trigonal ordered Na0.5Li2.5Bi in P3m1 / r2SCAN / average volume per atom 22.9 A^3/atom
monoclinic Ti3NiSi4 in Pm / PBEsol / average volume per atom 13.7 A^3/atom
zinc-blende GaAs in F-43m / LDA / average volume per atom 22.0 A^3/atom [experiment: volume 22.59 Å³/atom (diffraction)]
ScRuGe in P-62m, -3.6% biaxial strain in the (0001) plane / LDA / average volume per atom 15.1 A^3/atom